First-principles data

- CoSb3 (Im-3), Ni substituting for Co, 25% Ni: BLYP (remark: doubtful) total spin magnetic moment of the cell 0.003 μB, largest atomic spin magnetic moment 0.001 μB
- rhombohedral Cu<sub>2</sub>SeBr(11-20) surface (R3m, No. 160), 3.9 Å film: rSCAN work function 5.6 eV
- tetragonal copper oxide CuO(1 0 1) surface (P4<sub>2</sub>/mmc, No. 131), 5.1 Å film: PET-MAD-S 1.6 (machine-learned potential) surface energy 0.7 J m-2
- trigonal titanium osmium phosphide TiOsP (P31m, No. 157), V<sub>Ti</sub><sup>0</sup> defect, 27-atom cell: PBEsol density of states within about 0.4 eV of the Fermi energy 0.460 states/eV per atom
- orthorhombic titanium niobium oxide TiNbO<sub>4</sub> (F222, No. 22): PBEsol largest atomic spin magnetic moment 0.296 μB
- monoclinic Ti<sub>3</sub>CN<sub>2</sub> (P2<sub>1</sub>/m, No. 11): PBE minimum nearest-neighbour distance 2.113 angstrom
- orthorhombic tantalum niobium tungsten oxide Ta<sub>2</sub>NbWO<sub>8</sub> (Imm2, No. 44): PBE (remark: doubtful: it includes the strain energy of another functional's geometry) E<sub>f</sub> -2.4 eV per atom
- polar orthorhombic ZrO<sub>2</sub>: HSE06@PBE computed electronic band gap 5.8 eV [measured: ZrO2 (P21/c): band gap = 5.5 eV]
- Rh, (111) slab, about 11 Å thick, with Cu for the outermost Rh: PBEsol work function 4.8 eV
- Ge2N2O (Cmc21), (110) surface, 19.7 Å film: r²SCAN surface energy 1.5 J m-2
- ScZnSi (P-6m2), As substituting for Si, 1 in 12: PBE lattice constant a 4.028 angstrom, lattice parameter c 3.737 angstrom, ⟨d⟩ from the doped site to its 3 NNs 2.387 angstrom, volumetric strain based on volume per atom 5.959 %
- trigonal tantalum chromium molybdenum carbide TaCrMoC<sub>3</sub> (P3m1, No. 156), vanadium at the Ta position, under +1% of biaxial strain in the (0001) plane, 25% V: PBE lattice constant a 3.124 angstrom, lattice parameter c 7.251 angstrom, ⟨d⟩ from the doped site to its 6 NNs 2.173 angstrom, volumetric strain based on volume per atom -0.429 %
- orthorhombic ordered Ge<sub>0.5</sub>Si<sub>0.5</sub>O<sub>2</sub> (C222<sub>1</sub>, No. 20): HSE06+D3(BJ) computed width of the largest electronic gap close to E<sub>F</sub> 6.307 eV, computed occupied-unoccupied gap 6.307 eV
- tetragonal SnHfSrBaO<sub>6</sub> (I-4, No. 82): PBEsol computed electronic band gap 4.0 eV
- monoclinic Ti-Au-Zn compound Ti<sub>4</sub>AuZn (C2/m, No. 12): PET-OMat-S (machine-learned potential) VRH shear modulus G 47.77 GPa, Hill-averaged Young's modulus 126.1 GPa, ω<sub>max</sub>(Γ) of the simulation cell 300.4 cm⁻¹
- BaFe2PAs (I4mm), (100) surface, 7.7 Å film: revPBE (remark: doubtful) work function 3.7 eV